{"compound": "In2B3Se3", "space_group": "P-1", "system": "(01-1) surface", "method": "r²SCAN", "remark": "perhaps lowered by a distortion", "E_surf [J/m^2]": 0.18}
{"compound": "tungsten monoboride (WB)", "space_group": "P63/mmc, No. 194", "system": "(10-11) face", "method": "r²SCAN", "WF [eV]": 4.89}
{"compound": "Li2Ge2S5", "space_group": "Imm2, No. 44", "method": "r²SCAN+rVV10", "atomic volume [Å³/atom]": 20.9}
{"compound": "Sr3Mg3Mn2Pt4O18", "space_group": "C2/m, No. 12", "method": "r²SCAN", "mass per unit volume [g/cm^3]": 6.14, "formation energy ΔE_cp relative to the most competing phases [meV per atom]": 13, "cohesive energy [eV/atom]": 4.96}
{"compound": "TiNbS3", "space_group": "P3m1, No. 156", "method": "r²SCAN", "K_0 [GPa]": 42}
{"compound": "Li2RuSi3(21-30) surface", "space_group": "P63/mmc, No. 194", "method": "r²SCAN", "E_surf [J/m^2]": 0.94}
{"compound": "aluminum antimonate (AlSbO4)", "space_group": "I41md, No. 109", "method": "r²SCAN, Reuss's bound at 300 K", "r2SCAN Reuss-averaged bulk modulus at room temperature [GPa]": 210.4}
{"compound": "Ti3GaO", "space_group": "Cmcm", "method": "phonons alone in r²SCAN, at 300 K", "electron λ_mfp (300 K, r2SCAN, any SOC correction applied) [nm]": 2.8, "phonon-limited electrical resistivity at room temperature (r2SCAN, including any spin-orbit correction) [micro-ohm cm]": 54.62}
{"compound": "zincblende magnesium sulphide", "method": "r²SCAN, Reuss's bound at 300 K", "r2SCAN Reuss-averaged bulk modulus at room temperature [GPa]": 58.3, "experimental value": "MgS (Fm-3m): bulk modulus 78.9 GPa (powder, high-pressure equation of state)"}
{"compound": "GeSiAs", "space_group": "R-3m, No. 166", "method": "r²SCAN+D4", "K_0 [GPa]": 40}
{"compound": "TiPd5Hg2", "space_group": "P4/mmm, No. 123", "method": "r²SCAN", "atomic volume [Å³/atom]": 16.1}
{"compound": "TeO2", "space_group": "I41/amd", "system": "wavelength: 193", "method": "HSE06 with independent particles, at long wavelengths", "static refractive index (HSE06, independent-particle approximation)": 3.08, "Δn(ω→0) (IPA on HSE06 bands)": 0.920, "experimental value": "TeO2 (phase not stated): refractive index 2.35 (visible); TeO2 (tellurite, Pbca): size of the birefringence 0.35 (single crystal, at 671 nm)"}